DFT results

r2SCAN run on Co6NbTi5 (Immm, orthorhombic) finished: ΔEf = -0.25 eV per atom
PET-OMat-S (machine-learned potential) run on GaNiAgSc (P63mc, hexagonal) (remark: without LO-TO splitting) finished: highest Γ-point phonon frequency = 219 cm-1
HSE06 run on NbCuO3 (C2/m, monoclinic), +1.5% uniaxial deformation along [100] finished: longest O bond length in the first coordination shell = 2.051 Å, mean transverse normal strain = -0.318 %
PET-OMat-S (machine-learned potential) run on InFe6Sb (P4/mmm, tetragonal), +2.4% isotropic strain within the (001) plane finished: atomic volume = 13.9 Å3/atom
LDA run on MnFeHfSi2 (I-4m2) finished: net spin moment = 0.52 μB/atom
PBEsol run on chalcopyrite MgGeAs2 finished: ΔEf = -0.23 eV per atom
WC run on Mg2SrSb2O8 (R-3, rhombohedral), (0001) in-plane biaxial strain of +2.25%, no out-of-plane cell relaxation finished: calculated electronic band gap = 2.01 eV
PET-OMAD-S (machine-learned potential) run on Ag12In3Bi (Im-3m), -3.6% uniaxial strain along [001], other dimensions held finished: E_strain = 8.491 meV per atom, uniaxial normal stress (compression negative) = -4.275 GPa
B3LYP run on In4TeS3 (C2/m, monoclinic), Cm chemical order, 0% hetero-pairs (remark: doubtful: it includes the strain energy of another functional's geometry) finished: energy relative to the ordered Pm structure = 22.93 meV per atom
PBEsol run on RuIr5Ta2Ge4 (I4/mmm, tetragonal), +2.4% isotropic strain within the (001) plane finished: atomic volume = 14.8 Å3/atom
PBEsol run on Na6AsPS8 (Pm, monoclinic), -2% uniaxial deformation along [001] (remark: doubtful) finished: hole conductivity effective mass (directional harmonic mean) = 3.725 mₑ
HSE06+BSE run on Xe (P63/mmc, hexagonal) finished: lowest direct exciton binding energy = 1.533 eV, excitation energy of the lowest-lying bright excitonic state = 5.849 eV, refractive index n at 589 nm with electron-hole interaction = 1.596 [experiment: Xe (solid, Fm-3m): exciton binding energy = 1 eV (Frenkel exciton, gap minus lowest exciton energy), refractive index = 1.443 (at 546.1 nm, solid at the triple point)]
vdW-DF-cx run on IrFe3 (P63/mmc, hexagonal), +3% isotropic strain within the (0001) plane finished: electronic density of states near the Fermi level (within about 0.2 eV) = 1.312 states/eV per atom
PET-OMAD-S (machine-learned potential) run on CuCd2ScTe4 (Ama2) finished: ΔEf = -0.46 eV per atom
r2SCAN run on chalcopyrite InCuTe2 finished: bulk elastic modulus = 49 GPa [experiment: bulk modulus = 45.4 GPa (chalcopyrite)]
MACE-MPA-0 (machine-learned potential) run on Sn4CuCoNi2 (P-3m1, trigonal) (remark: without LO-TO splitting) finished: highest Γ-point phonon frequency = 217 cm-1
PET-MAD-S 1.6 (machine-learned potential) run on Ga4Zn2YCa (Amm2, orthorhombic) finished: atomic volume = 18.9 Å3/atom
PBEsol run on Ir3Nb2 (I4/mmm, tetragonal) finished: ΔEf = -0.32 eV per atom
EAM (force field) run on AlAgMg2 (P63/mmc, hexagonal) finished: C44 = 13.04 GPa, VRH Poisson's ratio = 0.375, longitudinal sound speed in the polycrystalline material = 4.577 km s⁻¹, polycrystalline shear wave velocity = 2.044 km s⁻¹, elastic Debye temperature θD = 249.0 K
SevenNet-0 (machine-learned potential) run on V2ScO6 (C2/m, monoclinic) finished: lowest zone-center optical phonon frequency (negative if imaginary) = -322.6 cm-1
r2SCAN run on Re3P (I-4, tetragonal) finished: electronic density of states near the Fermi level (within about 0.4 eV) = 0.600 states/eV per atom, C11 = 193.6 GPa, C12 = 520.1 GPa, C13 = 240.2 GPa, C33 = 132.7 GPa, C44 = 76.49 GPa
HSE06+D3(BJ) run on AsFI2 (Cm, monoclinic) finished: atomic volume = 31.0 Å3/atom
MACE-MPA-0 (machine-learned potential) run on Ir4Ti3HfCa2 (C222, orthorhombic) finished: G_VRH = 32.37 GPa, modulus of elasticity (Hill average) = 88.53 GPa, VRH Poisson's ratio = 0.367, longitudinal sound speed in the polycrystalline material = 4.014 km s⁻¹, polycrystalline shear wave velocity = 1.838 km s⁻¹, elastic Debye temperature θD = 226.1 K
mTASK run on PtZr3S6Se2 (P3m1, trigonal), -1.5% isotropic strain within the (0001) plane finished: calculated electronic band gap = 0.85 eV
EV93 run on CaGeSe2O8 (R-3m) finished: hole conductivity effective mass (directional harmonic mean) = 1.541 mₑ
PET-OMat-S (machine-learned potential) run on Al6VTa (Cmmm, orthorhombic), (010) in-plane biaxial strain of +2%, no out-of-plane cell relaxation finished: E_strain = 11.65 meV per atom, average in-plane stress (σxx + σyy)/2 (tensile > 0) = 5.791 GPa
PBEsol run on Al7Pd3 (Im-3m, cubic) finished: atomic volume = 16.5 Å3/atom
r2SCAN run on Sn3Ag4Se8 (R-3m, rhombohedral), -0.8% isotropic strain within the (11-20) plane finished: electronic density of states near the Fermi level (within about 0.4 eV) = 0.251 states/eV per atom, E_strain = 0.931 meV per atom, average in-plane stress (σxx + σyy)/2 (tensile > 0) = -0.727 GPa
HSEsol run on C3Se8 (P-1, triclinic) finished: calculated electronic band gap = 1.88 eV
MS2 run on CoPd2Hf (P4/mmm, tetragonal) finished: calculated electronic band gap = 0.00 eV
WC run on Zn2Ag3CuSi2S8 (P1, triclinic), -2% uniaxial deformation along [010] finished: calculated minimum direct energy gap = 1.427 eV
PET-OMAD-S (machine-learned potential) run on D024 TiPt3 (P63/mmc) finished: atomic volume = 14.8 Å3/atom [experiment: TiPt3 (P-3m1): volume = 14.61 Å³/atom (diffraction)]